Computed values

| Compound | Space group | System | Functional | Remark | Result | experimental value |
|---|---|---|---|---|---|---|
| K2NiF4-type strontium orthotitanate | - | - | PET-OMat-S (machine-learned potential) | - | average lattice thermal conductivity at 300 K 4.353 W/m-K; lattice thermal conductivity perpendicular to the c axis at 300 K 5.115 W/m-K; c-axis lattice thermal conductivity at 300 K 2.830 W/m-K; direction-averaged lattice contribution to the thermal conductivity at 300 K with every element isotopically pure 4.363 W/m-K | Sr2TiO4 (I4/mmm): thermal conductivity 2.9 W/(m K) (film, 200 nm, along c, 295 K, time-domain thermoreflectance) |
| rocksalt aluminum nitride | - | (001)-plane biaxial strain: -1.2% | PET-OMat-S (machine-learned potential) | - | average lattice thermal conductivity at 300 K 63.18 W/m-K; lattice thermal conductivity perpendicular to the c axis at 300 K 65.00 W/m-K; c-axis lattice thermal conductivity at 300 K 59.54 W/m-K; direction-averaged lattice contribution to the thermal conductivity at 300 K with every element isotopically pure 63.23 W/m-K | unstrained AlN (P63mc): thermal conductivity 180 W/(m K) (substrate ceramic); unstrained AlN (phase not stated): thermal conductivity 180 W/(m K) (ceramic, sintered with 8% Y2O3, yttrium aluminate second phase) |
| CdO | F-43m | - | DFT (PBEsol) | - | average lattice thermal conductivity at 300 K 15.43 W/m-K; direction-averaged lattice contribution to the thermal conductivity at 300 K with every element isotopically pure 16.02 W/m-K | - |
| B8As7P | P3m1 | - | PET-MAD-S 1.6 (machine-learned potential) | - | average lattice thermal conductivity at 300 K 286.7 W/m-K; lattice thermal conductivity perpendicular to the c axis at 300 K 280.6 W/m-K; c-axis lattice thermal conductivity at 300 K 299.0 W/m-K; direction-averaged lattice contribution to the thermal conductivity at 300 K with every element isotopically pure 300.9 W/m-K | - |
| wurtzite zinc telluride | - | (10-10)-plane biaxial strain: +0.75% | PET-MAD-S 1.6 (machine-learned potential) | - | average lattice thermal conductivity at 300 K 23.41 W/m-K; lattice thermal conductivity perpendicular to the c axis at 300 K 23.30 W/m-K; c-axis lattice thermal conductivity at 300 K 23.63 W/m-K; direction-averaged lattice contribution to the thermal conductivity at 300 K with every element isotopically pure 24.48 W/m-K | unstrained ZnTe (F-43m): thermal conductivity 0.18 W/(cm K), or 18 W/(m K) (300 K, lattice part); unstrained ZnTe (cubic, F-43m): thermal conductivity 0.18 W/(cm K) (300 K) |
| Pt1 Si1 Ti1 | F-43m, cubic | - | PET-OMAD-S (machine-learned potential) | - | average lattice thermal conductivity at 300 K 28.55 W/m-K; direction-averaged lattice contribution to the thermal conductivity at 300 K with every element isotopically pure 30.01 W/m-K | - |
| lanthanum yttrium oxide | P-3m1, trigonal | at p = 7.5 GPa | PET-OMat-S (machine-learned potential) | - | average lattice thermal conductivity at 300 K 4.682 W/m-K; lattice thermal conductivity perpendicular to the c axis at 300 K 4.672 W/m-K; c-axis lattice thermal conductivity at 300 K 4.702 W/m-K; direction-averaged lattice contribution to the thermal conductivity at 300 K with every element isotopically pure 4.684 W/m-K | - |
| tetragonal lead titanate | P4mm, tetragonal | - | DFT (r2SCAN) | - | average lattice thermal conductivity at 300 K 5.525 W/m-K; lattice thermal conductivity perpendicular to the c axis at 300 K 6.473 W/m-K; c-axis lattice thermal conductivity at 300 K 3.629 W/m-K; direction-averaged lattice contribution to the thermal conductivity at 300 K with every element isotopically pure 5.539 W/m-K | thermal conductivity 2 W/(m K) (single crystal) |
| Mg1 Se2 Te1 Zn2 | P3m1, trigonal | - | PET-OMat-S+D3(BJ) (machine-learned potential) | - | average lattice thermal conductivity at 300 K 6.057 W/m-K; lattice thermal conductivity perpendicular to the c axis at 300 K 6.443 W/m-K; c-axis lattice thermal conductivity at 300 K 5.284 W/m-K; direction-averaged lattice contribution to the thermal conductivity at 300 K with every element isotopically pure 6.266 W/m-K | - |
| Al3 As5 In2 | I-4m2, tetragonal | - | PET-OMAD-S (machine-learned potential) | - | average lattice thermal conductivity at 300 K 14.34 W/m-K; lattice thermal conductivity perpendicular to the c axis at 300 K 17.04 W/m-K; direction-averaged lattice contribution to the thermal conductivity at 300 K with every element isotopically pure 14.36 W/m-K | - |
| CuAu-ordered GaAlAs2 | P-4m2 | at 3 GPa | PET-OMat-S (machine-learned potential) | - | average lattice thermal conductivity at 300 K 36.91 W/m-K; lattice thermal conductivity perpendicular to the c axis at 300 K 37.63 W/m-K; c-axis lattice thermal conductivity at 300 K 35.48 W/m-K; direction-averaged lattice contribution to the thermal conductivity at 300 K with every element isotopically pure 37.42 W/m-K | Al0.5Ga0.5As (alloy, F-43m) at ambient pressure: thermal conductivity 11 W/(m K) (alloy) |
| Mg2 P2 Zn1 | P3m1, trigonal | - | DFT (r2SCAN) | doubtful: two programs disagree under PBEsol | average lattice thermal conductivity at 300 K 2.042 W/m-K; c-axis lattice thermal conductivity at 300 K 1.370 W/m-K | - |
| zincblende SiGe | - | - | DFT (r2SCAN) | - | average lattice thermal conductivity at 300 K 132.0 W/m-K; direction-averaged lattice contribution to the thermal conductivity at 300 K with every element isotopically pure 199.7 W/m-K | - |
| zincblende beryllium telluride | - | ε_[001] = +1%, uniaxial | DFT (r2SCAN) | - | average lattice thermal conductivity at 300 K 76.39 W/m-K; lattice thermal conductivity perpendicular to the c axis at 300 K 76.62 W/m-K; c-axis lattice thermal conductivity at 300 K 75.92 W/m-K; direction-averaged lattice contribution to the thermal conductivity at 300 K with every element isotopically pure 150.5 W/m-K | - |
| wurtzite BAs | P63mc | at 4 GPa | PET-OMAD-S+D3(BJ) (machine-learned potential) | - | average lattice thermal conductivity at 300 K 600.2 W/m-K; lattice thermal conductivity perpendicular to the c axis at 300 K 611.6 W/m-K; c-axis lattice thermal conductivity at 300 K 577.5 W/m-K; direction-averaged lattice contribution to the thermal conductivity at 300 K with every element isotopically pure 644.0 W/m-K | BAs (cubic, F-43m) at ambient pressure: thermal conductivity 1300 W/(m K); BAs (zincblende, F-43m) at ambient pressure: thermal conductivity 11.4 W/(cm K), thermal conductivity 1300 W/(m K) (single crystal, 298 K, nearly defect-free) |
| Al6 As2 P1 Sb3 | P3m1, trigonal | (0001)-plane biaxial strain: -0.75% | PET-OMat-S (machine-learned potential) | - | average lattice thermal conductivity at 300 K 17.60 W/m-K; lattice thermal conductivity perpendicular to the c axis at 300 K 20.73 W/m-K; c-axis lattice thermal conductivity at 300 K 11.34 W/m-K; direction-averaged lattice contribution to the thermal conductivity at 300 K with every element isotopically pure 17.78 W/m-K | - |
| Ga3P2As | C222 | - | PET-OMAD-S (machine-learned potential) | - | average lattice thermal conductivity at 300 K 29.57 W/m-K; direction-averaged lattice contribution to the thermal conductivity at 300 K with every element isotopically pure 30.25 W/m-K | - |
| barium zincate | Cmcm, orthorhombic | (010)-plane biaxial strain: +2% | DFT (r2SCAN) | - | average lattice thermal conductivity at 300 K 4.022 W/m-K; direction-averaged lattice contribution to the thermal conductivity at 300 K with every element isotopically pure 4.043 W/m-K | - |
| Cu1 N2 P1 | I-42d, tetragonal | - | DFT (r2SCAN) | doubtful: two programs disagree under PBEsol | average lattice thermal conductivity at 300 K 16.39 W/m-K; lattice thermal conductivity perpendicular to the c axis at 300 K 15.25 W/m-K; direction-averaged lattice contribution to the thermal conductivity at 300 K with every element isotopically pure 16.45 W/m-K | - |
| Mg4SSe3 | Pm-3m | +0.8% uniaxial strain along [110] | DFT (PBEsol) | doubtful: the k-mesh, or the interpolation on it, may be too coarse | average lattice thermal conductivity at 300 K 7.738 W/m-K; direction-averaged lattice contribution to the thermal conductivity at 300 K with every element isotopically pure 7.866 W/m-K | - |
| SnSiO4 | Cmmm | +3% shear strain between [001] and [010] | PET-OMat-S (machine-learned potential) | - | average lattice thermal conductivity at 300 K 21.43 W/m-K; direction-averaged lattice contribution to the thermal conductivity at 300 K with every element isotopically pure 22.15 W/m-K | - |
| Cu1 In1 Se4 Sn1 | I-4, tetragonal | - | DFT (r2SCAN) | doubtful: two programs disagree under PBEsol | average lattice thermal conductivity at 300 K 4.186 W/m-K; lattice thermal conductivity perpendicular to the c axis at 300 K 3.554 W/m-K; direction-averaged lattice contribution to the thermal conductivity at 300 K with every element isotopically pure 4.253 W/m-K | - |
| Sn2PbSiO8 | C2/m | - | DFT (r2SCAN) | doubtful: two programs disagree under PBEsol | average lattice thermal conductivity at 300 K 10.02 W/m-K; direction-averaged lattice contribution to the thermal conductivity at 300 K with every element isotopically pure 10.12 W/m-K | - |
| As3 Cs1 Mg2 Zn2 | Pmmm, orthorhombic | - | DFT (r2SCAN) | - | average lattice thermal conductivity at 300 K 1.688 W/m-K; direction-averaged lattice contribution to the thermal conductivity at 300 K with every element isotopically pure 1.709 W/m-K | - |
| Cd1 Mg1 S2 | R3m, rhombohedral | at p = 6 GPa | PET-MAD-S 1.6+D3(BJ) (machine-learned potential) | - | average lattice thermal conductivity at 300 K 5.180 W/m-K; lattice thermal conductivity perpendicular to the c axis at 300 K 6.008 W/m-K; c-axis lattice thermal conductivity at 300 K 3.524 W/m-K; direction-averaged lattice contribution to the thermal conductivity at 300 K with every element isotopically pure 5.252 W/m-K | - |
| InGaB2N4 | I-42m | +1.6% biaxial strain in the (110) plane | PET-OMat-S (machine-learned potential) | - | average lattice thermal conductivity at 300 K 15.74 W/m-K; direction-averaged lattice contribution to the thermal conductivity at 300 K with every element isotopically pure 15.92 W/m-K | - |
| NaRhSSe | R3m | - | DFT (r2SCAN) | - | average lattice thermal conductivity at 300 K 6.793 W/m-K; lattice thermal conductivity perpendicular to the c axis at 300 K 9.359 W/m-K; direction-averaged lattice contribution to the thermal conductivity at 300 K with every element isotopically pure 6.877 W/m-K | - |
| Al1 Ga2 In1 O6 | R-3, rhombohedral | at p = 10 GPa | PET-OMat-S+D3(BJ) (machine-learned potential) | - | average lattice thermal conductivity at 300 K 7.468 W/m-K; lattice thermal conductivity perpendicular to the c axis at 300 K 7.215 W/m-K; c-axis lattice thermal conductivity at 300 K 7.974 W/m-K; direction-averaged lattice contribution to the thermal conductivity at 300 K with every element isotopically pure 7.488 W/m-K | - |
| Al3 As2 Sb1 | I-4m2, tetragonal | at p = 2 GPa | PET-OMAD-S (machine-learned potential) | - | average lattice thermal conductivity at 300 K 29.63 W/m-K; lattice thermal conductivity perpendicular to the c axis at 300 K 33.32 W/m-K; direction-averaged lattice contribution to the thermal conductivity at 300 K with every element isotopically pure 29.95 W/m-K | - |
| C2 Si1 Ti1 | R3m, rhombohedral | at p = 6 GPa | PET-OMat-S (machine-learned potential) | - | average lattice thermal conductivity at 300 K 86.31 W/m-K; lattice thermal conductivity perpendicular to the c axis at 300 K 103.7 W/m-K; c-axis lattice thermal conductivity at 300 K 51.55 W/m-K; direction-averaged lattice contribution to the thermal conductivity at 300 K with every element isotopically pure 93.61 W/m-K | - |
| Cd4 S1 Se3 | P-43m, cubic | - | PET-OMAD-S+D3(BJ) (machine-learned potential) | - | average lattice thermal conductivity at 300 K 5.477 W/m-K; direction-averaged lattice contribution to the thermal conductivity at 300 K with every element isotopically pure 5.596 W/m-K | - |
| As1 Li6 P1 | P-6m2, hexagonal | (1,1) superlattice | PET-OMat-S (machine-learned potential) | - | average lattice thermal conductivity at 300 K 2.574 W/m-K; lattice thermal conductivity perpendicular to the c axis at 300 K 2.724 W/m-K; c-axis lattice thermal conductivity at 300 K 2.273 W/m-K; direction-averaged lattice contribution to the thermal conductivity at 300 K with every element isotopically pure 2.587 W/m-K | - |